DFT results

| Compound | Symmetry | System | lab value | Method | Remark | Result |
|---|---|---|---|---|---|---|
| Li2CuBi | Fm-3m | at 8 GPa | - | PBEsol | - | a 6.132 Å; crystal density 8.249 g/cm³; mean distance to the closest neighbouring atom 2.655 Å; smallest first-neighbour distance of lithium 2.655 Å; maximum first-shell bond length around lithium 2.655 Å; volume change -12.27 % |
| Si2CGe | P-4m2 | - | - | r2SCAN | - | density of states at the Fermi energy 0.097 states/eV per atom |
| RuAl2 | I4/mmm | at 20 GPa | - | PBEsol | - | volume per atom 12.5 Å³ per atom |
| Ta4Co7Cu | C2/m | +0.5% biaxial strain in the (100) plane | - | PBEsol | - | volume per atom 12.5 Å³ per atom |
| Sc5Al3N8 | P-6m2 | - | - | r2SCAN | - | effective mass of electrons 0.61 m0 |
| rhombohedral Al4C3 | R-3m | +1% uniaxial strain along [0001] | unstrained Al4C3 (R-3m): volume 11.42 Å³/atom (diffraction) | PBEsol | - | volume per atom 11.6 Å³ per atom |
| PtPd2NiGe4 | Pm | -1.5% uniaxial strain along [100] | - | PBE | - | theoretical band gap 0.00 eV |
| PbHgTe2 | R-3m | - | - | PET-OMat-S (machine-learned potential) | - | ΔE_f -0.18 eV atom⁻¹ |
| ZrSn3S8 | - | 2D form, -2.4% biaxial strain in its plane | - | r2SCAN | - | E_vac − E_VBM 6.79 eV |
| AgCuS | Cmcm | -1.5% biaxial strain in the (001) plane | - | PBEsol | doubtful: it relaxed to a cell whose proportions differ from the given one's by over 8% | lowest ω_opt(Γ) (< 0 if imaginary) 25.13 cm^-1 |
| WSeTe | P63mc | - | - | HSE06@PBE | - | theoretical band gap 1.22 eV |
| Ga3AlP2As2 | Cm | - | - | PBE | - | lowest ω_opt(Γ) (< 0 if imaginary) 65.84 cm^-1 |
| Zr2SiN4 | Imma | - | - | PBE | - | directional harmonic mean hole mass ⟨1/m_h*⟩⁻¹ 0.579 m0 |
| W2Mo2S7Se | Pm | - | - | GFN1-xTB (tight binding) | - | volume per atom 17.4 Å³ per atom |
| NbReS2Se2 | P3m1 | - | - | r2SCAN | - | magnetic moment 0.09 μB per atom |
| AuScO2 | R-3m | - | - | PET-OMat-S (machine-learned potential) | - | bulk modulus B_0 127 GPa |
| h-ScN | P63/mmc | - | ScN (Fm-3m): volume 11.46 Å³/atom (diffraction) | PBEsol | - | volume per atom 13.2 Å³ per atom |
| HfZr3O8 | I-42m | +1.5% biaxial strain in the (001) plane | - | PET-MAD-S 1.6 (machine-learned potential) | - | energy difference ΔE with respect to the unstrained lattice 8.830 meV per atom; average in-plane normal stress (+ tensile, − compressive) 8.198 GPa |
| SrBiCuS3 | Cmcm | - | - | MACE-MPA-0 (machine-learned potential) | - | ΔE_f -0.90 eV atom⁻¹ |
| Ru4SiGe | P-6m2 | - | - | PBEsol | - | electronic DOS in a window of about ±0.2 eV centered on the Fermi energy 1.322 states/eV per atom; spin polarization P close to the Fermi level -22.12 %; largest atomic spin magnetic moment 0.427 μ_B |
| PdAu6CoIn2 | P3m1 | - | - | AM05 | not the ground state | spin polarization P close to the Fermi level -53.52 %; largest atomic spin magnetic moment 1.798 μ_B |
| BaCaZr2O6 | Cmmm | - | - | HSE06@PBE | - | theoretical smallest direct gap 5.199 eV |
| KZnBi | P4/nmm | - | - | SevenNet-0 (machine-learned potential) | - | single-crystal elastic constant C44 6.69 GPa; Poisson's ratio (Hill) 0.322; aggregate compressional wave velocity V_P 2.342 km s⁻¹; v_t (polycrystal) 1.199 km s⁻¹; Debye temperature from elastic constants 125.3 K |
| CuCo2CrO4 | C2/m | +1% biaxial strain in the (001) plane | - | PBEsol | - | a 11.59 Å; b-axis length 2.876 Å; c-axis length 4.882 Å; crystal density 6.148 g/cm³; mean distance to the closest neighbouring atom 1.892 Å; smallest first-neighbour distance of chromium 1.893 Å |
| Ge2S3Se | - | 2D form | - | LAK | doubtful | E_vac − E_CBM 5.52 eV |
| Pb4CdSe3Te2 | Cm | - | - | r2SCAN | - | effective mass of electrons 0.20 m0 |
| Au2PdInSn4 | Pmn21 | at 0.5 GPa | - | PBE | - | volume per atom 24.8 Å³ per atom |
| GaHfAs2F | P-6m2 | - | - | PBEsol | - | volume per atom 20.2 Å³ per atom |
| PtNiGeSi | P21/m | +3% uniaxial strain along [100] | - | PBE | - | electronic DOS in a window of about ±0.2 eV centered on the Fermi energy 0.361 states/eV per atom; energy difference ΔE with respect to the unstrained lattice 6.255 meV per atom; σ (uniaxial, tension positive) 4.675 GPa |
| Al5InSb6 | P31m | +2% biaxial strain in the (0001) plane, other dimensions held | - | LDA | - | energy difference ΔE with respect to the unstrained lattice 9.331 meV per atom; average in-plane normal stress (+ tensile, − compressive) 2.440 GPa |
| CuAl3 | P4/mmm | - | - | PET-OMat-S (machine-learned potential) | - | volume per atom 14.9 Å³ per atom |
| ZrTi3Si4 | Pm | - | - | LDA | - | ΔE_f -0.87 eV atom⁻¹ |